Computed values

Q: What does DFT (PBEsol) give for Li2SnO2 [P-3m1]?
A: The density is 4.781 g/cm³, the mean distance to the nearest neighbour is 2.097 Å, the lattice constant a is 3.353 Å, the lattice constant c is 5.873 Å and the mean distance from the Sn site to its 6 nearest neighbours is 2.548 Å.

Q: What does r2SCAN meta-GGA give for N8 Si1 Ti5 [F-43m, cubic] ((001) in-plane biaxial strain of -2%)?
A: The density is 4.423 g/cm³, the mean distance to the nearest neighbour is 1.891 Å, the shortest distance from Ti to its first shell of neighbours is 1.909 Å, the longest distance from Ti to its first shell of neighbours is 2.117 Å and the strain normal to the (001) plane is 1.791 %.

Q: What does DFT (PBEsol) give for MgNb2O6 [P21/c]?
A: The density is 5.012 g/cm³, the mean distance to the nearest neighbour is 1.910 Å, the lattice constant a is 5.687 Å, the lattice constant b is 5.067 Å, the lattice constant c is 15.03 Å and the β of the conventional cell is 110.5 °.
Measurements on MgNb2O6 (columbite, Pbcn) find a density of 5.04 g/cm³.

Q: What does DFT (PBE) give for Ca2 Ge1 Zn1 [Fmmm, orthorhombic]?
A: The density is 3.812 g/cm³, the mean distance to the nearest neighbour is 2.965 Å, the lattice constant a is 8.006 Å, the lattice constant b is 9.742 Å, the lattice constant c is 9.748 Å and the mean distance from the Zn site to its 10 nearest neighbours is 3.125 Å.

Q: What does DFT (PBEsol) give for Al1 In2 Sb3 [C2221, orthorhombic]?
A: The density is 5.263 g/cm³, the mean distance to the nearest neighbour is 2.724 Å, the lattice constant a is 6.401 Å, the lattice constant b is 19.16 Å and the lattice constant c is 6.399 Å.

Q: What does PBE+D3(BJ) give for Re4 S5 Se3 [P3m1, trigonal]?
A: The density is 8.931 g/cm³, the mean distance to the nearest neighbour is 2.424 Å, the lattice constant a is 3.155 Å, the lattice constant c is 24.62 Å and the mean distance from the Re site to its 6 nearest neighbours is 2.452 Å.

Task: estimate the DFT (PBEsol) result for Au1 Dy1 Ge1 [P63mc, hexagonal].
Answer: density 11.74 g/cm³, mean distance to the nearest neighbour 2.726 Å, lattice constant a 4.413 Å, lattice constant c 7.248 Å and mean distance from the Dy site to its 14 nearest neighbours 3.204 Å
As measured, it has a = 4.411, c = 7.287 Å (diffraction).

Task: estimate the DFT (PBE) result for tungsten(VI) sulfide [P4/nmm, tetragonal].
Answer: density 3.520 g/cm³, mean distance to the nearest neighbour 2.226 Å, lattice constant a 6.352 Å, lattice constant c 6.548 Å and mean distance from the S site to its first shell of neighbours 2.285 Å